First-principles data

Formula & Space group & Functional & Atomic volume [A^3/atom] & experiment \\
\hline
monoclinic Zr$_2$Te & No. 12 & r2SCAN & 25.2 & - \\
orthorhombic Ti$_4$InN$_2$ & No. 63 & r2SCAN & 13.2 & - \\
tetragonal ThGeTe & No. 139 & r2SCAN+rVV10 & 27.1 & - \\
monoclinic InSbSe & No. 6 & r2SCAN+rVV10 & 31.9 & - \\
Sr24W7PO48 & P-1 & r2SCANh & 14.0 & - \\
orthorhombic Zr$_3$IrN & No. 63 & r2SCAN & 16.9 & - \\
CsMn(SCN)3 & P21/c & r2SCAN+rVV10 & 21.5 & volume = 21.58 Å³/atom (20 K, diffraction) \\
monoclinic As$_4$S$_4$ & No. 15 & r2SCAN & 27.4 & volume = 25.21 Å³/atom (diffraction) \\
cubic ZnSO$_4$ & No. 216 & r2SCAN+rVV10 & 19.6 & ZnSO4 (Pnma): volume = 11.55 Å³/atom (diffraction) \\
orthorhombic RuGe$_2$ & No. 64 & r2SCAN & 15.9 & - \\
rhombohedral InB$_3$O$_6$ & No. 146 & r2SCAN & 8.3 & - \\
monoclinic MgCdGe$_2$N$_4$ & No. 7 & HSE06 & 12.4 & - \\
Hg5TeSe4 & R3m & r2SCAN+rVV10 & 30.1 & - \\
cubic Co$_2$FeGa & No. 225 & r2SCAN & 11.4 & volume = 11.80 Å³/atom (diffraction) \\
tetragonal KInTe$_2$ & No. 140 & r2SCAN+rVV10 & 34.1 & volume = 33.78 Å³/atom (296 K, diffraction) \\
hexagonal ThIrGa & No. 189 & PBEsol & 20.0 & - \\
tetragonal TlAs & No. 129 & r2SCAN+rVV10 & 25.0 & - \\
rhombohedral WBSe & No. 166 & r2SCAN+rVV10 & 14.3 & - \\
ferroelectric orthorhombic ZrO$_2$ & - & r2SCAN+rVV10 & 11.3 & volume = 11.28 Å³/atom (diffraction) \\
hexagonal TiO & No. 189 & r2SCAN+rVV10 & 10.2 & TiO (Fm-3m): volume = 9.11 Å³/atom (diffraction) \\
SrNi2Si2N & I4/mmm & r2SCAN & 14.4 & - \\
Fe5Ni3 & P4/mmm & r2SCAN & 11.4 & - \\
cubic Mn$_2$Ge$_3$O$_8$ & No. 212 & r2SCAN+U & 11.3 & - \\
tetragonal MnRh$_4$In$_3$ & No. 123 & r2SCAN+rVV10 & 15.7 & - \\
cubic CaAcTl$_2$ & No. 225 & r2SCAN & 32.3 & - \\
orthorhombic Pd$_3$Sn$_2$Sb & No. 62 & r2SCAN+rVV10 & 19.9 & - \\
Cu2MgGeSe4 & I-4 & r2SCAN & 22.6 & - \\
monoclinic HgGeSe & No. 11 & r2SCAN+rVV10 & 25.5 & - \\
Nb2CF2 & P-3m1 & r2SCAN & 12.6 & - \\
tetragonal Ba$_{24}$CrSi$_7$O$_{40}$ & No. 119 & r2SCAN & 16.8 & - \\
SrSi7N10 & Pc & PBE0 & 11.8 & - \\
face-centered cubic Nd & - & r2SCAN & 35.5 & Nd (P63/mmc): volume = 34.18 Å³/atom (diffraction) \\